Computed values

crystal, symmetry, system, method, cell volume per atom [Å3/atom], measured
tetragonal InCuO, "P4₃22, tetragonal", at 1.5 GPa, DFT-PBEsol, 17.3, -
orthorhombic lithium hexafluoromanganate(IV) (Li₂MnF₆), "Cmmm, orthorhombic", -, DFT-PBEsol, 10.8, Li2MnF6 (P-3m1): volume = 10.44 Å³/atom (diffraction)